DFT results

Compound  Space group  Functional  Remark  Result  experimental value
NaBiTc₂O₆  #26  r2SCAN  -  largest atomic moment 1.41 μB; magnetisation 0.00 T; lead of parallel spins over the best other order -255.6 meV per magnetic atom  -
NaLaNiO4  P4/nmm  r2SCAN+rVV10  the magnetic order is undecided  largest atomic moment 0.07 μB; magnetisation 0.01 T; size of the spin polarisation at Fermi level 42 %; lead of parallel spins over the best other order 0.0 meV per magnetic atom  -
Ni₂InSbO₆  #146  r2SCAN+U  -  largest atomic moment 1.69 μB; magnetisation 0.00 T; lead of parallel spins over the best other order -21 meV per magnetic atom  ordered moment = 1.89 μB (for Ni, at 1.7 K, by neutron diffraction, on a powder)
MnFeCoNi  #99  r2SCAN  -  largest atomic moment 3.65 μB; magnetisation 2.32 T; size of the spin polarisation at Fermi level 51 %; lead of parallel spins over the best other order 52.4 meV per magnetic atom  MnFeCoNi (fcc, Fm-3m): saturation moment per atom = 0.19 μB (as-cast, not at 0 K)
K₆Co₄O₁₁  #12  r2SCAN+U  -  largest atomic moment 2.85 μB; magnetisation 0.00 T; lead of parallel spins over the best other order -335 meV per magnetic atom  -
LaTl₂  #74  r2SCAN  -  largest atomic moment 0.15 μB; magnetisation 0.04 T; size of the spin polarisation at Fermi level 15 %; lead of parallel spins over the best other order 12 meV per magnetic atom  -
Li₂MoO₂F  #36  r2SCAN+U  -  largest atomic moment 1.64 μB; magnetisation 0.00 T; lead of parallel spins over the best other order -372 meV per magnetic atom  -
LiCoVF₆  #102  r2SCAN+U  -  largest atomic moment 2.64 μB; magnetisation 0.00 T; lead of parallel spins over the best other order -12 meV per magnetic atom  -
SrEu₂Cl₆  #147  r2SCAN  -  largest atomic moment 6.90 μB; magnetisation 0.70 T; lead of parallel spins over the best other order 1 meV per magnetic atom  -
LiFeTe2  I-42d  r2SCAN  -  largest atomic moment 3.47 μB; magnetisation 0.00 T; lead of parallel spins over the best other order -404 meV per magnetic atom  -
OsReCl₆  #162  r2SCAN+rVV10  -  largest atomic moment 1.47 μB; magnetisation 0.00 T; size of the spin polarisation at Fermi level 0.0 %; lead of parallel spins over the best other order -20 meV per magnetic atom  -
CoMnS₂  #122  r2SCAN+rVV10  -  largest atomic moment 4.03 μB; magnetisation 0.30 T; lead of parallel spins over the best other order -266 meV per magnetic atom  -
Mn3CuZn  I4mm  r2SCAN  -  largest atomic moment 3.78 μB; magnetisation 0.61 T; size of the spin polarisation at Fermi level 28 %; lead of parallel spins over the best other order -162 meV per magnetic atom  -
GaVF₄  #12  r2SCAN  the magnetic order is undecided  largest atomic moment 2.24 μB; magnetisation 0.45 T; lead of parallel spins over the best other order 0.0 meV per magnetic atom  -
CuCrSe₂  #160  r2SCAN  -  largest atomic moment 2.95 μB; magnetisation 0.00 T; lead of parallel spins over the best other order -3 meV per magnetic atom  -
Na2WCl6  P21/c  r2SCAN+U  -  largest atomic moment 1.27 μB; magnetisation 0.00 T; lead of parallel spins over the best other order -1 meV per magnetic atom  -
Co₃VSe₄  #215  r2SCAN  -  largest atomic moment 2.30 μB; magnetisation 0.40 T; size of the spin polarisation at Fermi level 100 %; lead of parallel spins over the best other order -94 meV per magnetic atom  -
LiFeF₄  #14  r2SCAN+U  -  largest atomic moment 4.03 μB; magnetisation 0.00 T; lead of parallel spins over the best other order -57 meV per magnetic atom  -
MnO  #187  r2SCAN+U  -  largest atomic moment 4.25 μB; magnetisation 0.00 T; lead of parallel spins over the best other order -98 meV per magnetic atom  MnO (Fm-3m): ordered moment = 4.58 μB (for Mn)
Ni₆H  #148  r2SCAN  -  largest atomic moment 0.67 μB; magnetisation 0.67 T; size of the spin polarisation at Fermi level 74 %; lead of parallel spins over the best other order 20 meV per magnetic atom  -
ZnCr2TeSe3  R-3m  PBEsol  -  largest atomic moment 2.87 μB; magnetisation 0.47 T; size of the spin polarisation at Fermi level 59 %; lead of parallel spins over the best other order 6 meV per magnetic atom  -
KMnF₄  #14  PBEsol  -  largest atomic moment 3.11 μB; magnetisation 0.53 T; lead of parallel spins over the best other order 1 meV per magnetic atom  KMnF4 (phase not stated): ordered moment = 2.83 μB (for Mn, 1.5 K, neutron powder diffraction)
Cr2NiAs3  R-3c  r2SCAN  -  largest atomic moment 2.75 μB; magnetisation 0.00 T; size of the spin polarisation at Fermi level 0.0 %; lead of parallel spins over the best other order -41 meV per magnetic atom  -
In₂Cr₂O₇  #82  r2SCAN+U  -  largest atomic moment 1.72 μB; magnetisation 0.39 T  -